Calculated properties

Bi₄As₂S₃ [No. 164], start: r²SCAN by G0W0 from r2SCAN → min. E_g^dir (G0W0, r2SCAN start) 0.91 eV, offset of the smallest direct gap above the band gap in G0W0 starting from r2SCAN 0.03 eV
cubic spinel ZnGa₂O₄, start: r²SCAN by G0W0 from r2SCAN → min. E_g^dir (G0W0, r2SCAN start) 5.23 eV, offset of the smallest direct gap above the band gap in G0W0 starting from r2SCAN 0.25 eV
Zn₂SnGeN₄ [No. 31], start: r²SCAN by G0W0 from r2SCAN → min. E_g^dir (G0W0, r2SCAN start) 2.05 eV, offset of the smallest direct gap above the band gap in G0W0 starting from r2SCAN 0.00 eV
alpha-Ga₂O₃ [No. 167], start: r²SCAN by G0W0 from r2SCAN → min. E_g^dir (G0W0, r2SCAN start) 5.51 eV, offset of the smallest direct gap above the band gap in G0W0 starting from r2SCAN 0.27 eV; vs observed: smallest direct gap 5.32 eV (corundum)
BiScS₃ [No. 62], start: r²SCAN by G0W0 from r2SCAN → min. E_g^dir (G0W0, r2SCAN start) 2.45 eV, offset of the smallest direct gap above the band gap in G0W0 starting from r2SCAN 0.07 eV
Sm2Te3 [Pnma], start: r²SCAN by G0W0 from r2SCAN (remark: 4f levels left out) → min. E_g^dir (G0W0, r2SCAN start) 0.77 eV, offset of the smallest direct gap above the band gap in G0W0 starting from r2SCAN 0.00 eV; vs observed: band gap 0.7 eV
YBiO₃ [No. 161], start: r²SCAN by G0W0 from r2SCAN → min. E_g^dir (G0W0, r2SCAN start) 4.93 eV, offset of the smallest direct gap above the band gap in G0W0 starting from r2SCAN 0.27 eV; vs observed: YBiO3 (defective fluorite-type cubic, Fm-3m): smallest direct gap 3.6 eV (film, spectroscopic ellipsometry and optical transmission)
CsSrCl3 [Pnma], start: r²SCAN by G0W0 from r2SCAN → min. E_g^dir (G0W0, r2SCAN start) 8.63 eV, offset of the smallest direct gap above the band gap in G0W0 starting from r2SCAN 0.05 eV
orthorhombic InS [Pnnm], start: r²SCAN by G0W0 from r2SCAN → min. E_g^dir (G0W0, r2SCAN start) 2.52 eV, offset of the smallest direct gap above the band gap in G0W0 starting from r2SCAN 0.57 eV; vs observed: smallest direct gap 2.45 eV (single crystal, 290 K, electroreflectance)
NaInSn₂ [No. 19], start: r²SCAN by G0W0 from r2SCAN → min. E_g^dir (G0W0, r2SCAN start) 0.73 eV, offset of the smallest direct gap above the band gap in G0W0 starting from r2SCAN 0.24 eV
2H-WTe₂ [No. 194], start: r²SCAN by G0W0 from r2SCAN → min. E_g^dir (G0W0, r2SCAN start) 1.32 eV, offset of the smallest direct gap above the band gap in G0W0 starting from r2SCAN 0.06 eV
Li2SiOS2 [Cmc21], start: r²SCAN by G0W0 from r2SCAN → min. E_g^dir (G0W0, r2SCAN start) 5.93 eV, offset of the smallest direct gap above the band gap in G0W0 starting from r2SCAN 0.00 eV
KBiO₂ [No. 15], start: r²SCAN by G0W0 from r2SCAN → min. E_g^dir (G0W0, r2SCAN start) 3.64 eV, offset of the smallest direct gap above the band gap in G0W0 starting from r2SCAN 0.00 eV
Ba₂ErBiO₆ [No. 12], start: r²SCAN by G0W0 from r2SCAN (remark: 4f levels left out) → min. E_g^dir (G0W0, r2SCAN start) 4.35 eV, offset of the smallest direct gap above the band gap in G0W0 starting from r2SCAN 0.05 eV
Mg₂Ge₂As₃P [No. 5], start: r²SCAN by G0W0 from r2SCAN → min. E_g^dir (G0W0, r2SCAN start) 2.06 eV, offset of the smallest direct gap above the band gap in G0W0 starting from r2SCAN 0.00 eV
monoclinic HfO2 [P21/c], start: r²SCAN by G0W0 from r2SCAN → min. E_g^dir (G0W0, r2SCAN start) 6.28 eV, offset of the smallest direct gap above the band gap in G0W0 starting from r2SCAN 0.08 eV; vs observed: smallest direct gap 5.61 eV (monoclinic, powder, 300 K, diffuse reflectance)
KInO₂ [No. 166], start: r²SCAN by G0W0 from r2SCAN → min. E_g^dir (G0W0, r2SCAN start) 4.37 eV, offset of the smallest direct gap above the band gap in G0W0 starting from r2SCAN 0.13 eV
PrAlO₃ [No. 167], start: r²SCAN by G0W0 from r2SCAN (remark: 4f levels left out) → min. E_g^dir (G0W0, r2SCAN start) 6.50 eV, offset of the smallest direct gap above the band gap in G0W0 starting from r2SCAN 0.12 eV
wolframite-type ScNbO₄, start: r²SCAN by G0W0 from r2SCAN → min. E_g^dir (G0W0, r2SCAN start) 5.51 eV, offset of the smallest direct gap above the band gap in G0W0 starting from r2SCAN 0.03 eV; vs observed: band gap 4.8 eV (monoclinic wolframite-type, powder, UV-vis diffuse reflectance)
Zn₄SeS₃ [No. 160], start: r²SCAN by G0W0 from r2SCAN → min. E_g^dir (G0W0, r2SCAN start) 3.10 eV, offset of the smallest direct gap above the band gap in G0W0 starting from r2SCAN 0.00 eV
Cd2GeO4 [Pnma], start: r²SCAN by G0W0 from r2SCAN → min. E_g^dir (G0W0, r2SCAN start) 3.66 eV, offset of the smallest direct gap above the band gap in G0W0 starting from r2SCAN 0.00 eV
SrMg₂As₂ [No. 164], start: r²SCAN by G0W0 from r2SCAN → min. E_g^dir (G0W0, r2SCAN start) 2.76 eV, offset of the smallest direct gap above the band gap in G0W0 starting from r2SCAN 0.35 eV
CH₅PO₃N₂ [No. 2], start: r²SCAN by G0W0 from r2SCAN → min. E_g^dir (G0W0, r2SCAN start) 7.89 eV, offset of the smallest direct gap above the band gap in G0W0 starting from r2SCAN 0.00 eV
orthorhombic GeS, start: r²SCAN by G0W0 from r2SCAN → min. E_g^dir (G0W0, r2SCAN start) 1.84 eV, offset of the smallest direct gap above the band gap in G0W0 starting from r2SCAN 0.18 eV; vs observed: smallest direct gap 1.6 eV (single crystal, room-temperature absorption)
Bi₂SeS₂ [No. 166], start: r²SCAN by G0W0 from r2SCAN → min. E_g^dir (G0W0, r2SCAN start) 1.35 eV, offset of the smallest direct gap above the band gap in G0W0 starting from r2SCAN 0.00 eV
In₆S₇ [No. 11], start: r²SCAN by G0W0 from r2SCAN → min. E_g^dir (G0W0, r2SCAN start) 0.92 eV, offset of the smallest direct gap above the band gap in G0W0 starting from r2SCAN 0.00 eV; vs observed: band gap 0.93 eV (optical band-edge spectroscopy)
In₂(CN₂)₃ [No. 167], start: r²SCAN by G0W0 from r2SCAN → min. E_g^dir (G0W0, r2SCAN start) 4.26 eV, offset of the smallest direct gap above the band gap in G0W0 starting from r2SCAN 0.00 eV
spinel Y₂CdSe₄ [No. 227], start: r²SCAN by G0W0 from r2SCAN → min. E_g^dir (G0W0, r2SCAN start) 2.02 eV, offset of the smallest direct gap above the band gap in G0W0 starting from r2SCAN 0.00 eV
MgO [Fm-3m], start: r²SCAN by G0W0 from r2SCAN → min. E_g^dir (G0W0, r2SCAN start) 8.12 eV, offset of the smallest direct gap above the band gap in G0W0 starting from r2SCAN 0.00 eV; vs observed: band gap 7.7 eV (direct, optical)
BiSc3S6 [P21/m], start: r²SCAN by G0W0 from r2SCAN → min. E_g^dir (G0W0, r2SCAN start) 2.77 eV, offset of the smallest direct gap above the band gap in G0W0 starting from r2SCAN 0.02 eV
CsTmCdTe₃ [No. 63], start: r²SCAN by G0W0 from r2SCAN (remark: 4f levels left out) → min. E_g^dir (G0W0, r2SCAN start) 2.93 eV, offset of the smallest direct gap above the band gap in G0W0 starting from r2SCAN 0.04 eV; vs observed: band gap 2.01 eV (orthorhombic)
CsTmSiS₄ [No. 19], start: r²SCAN by G0W0 from r2SCAN (remark: 4f levels left out) → min. E_g^dir (G0W0, r2SCAN start) 4.90 eV, offset of the smallest direct gap above the band gap in G0W0 starting from r2SCAN 0.03 eV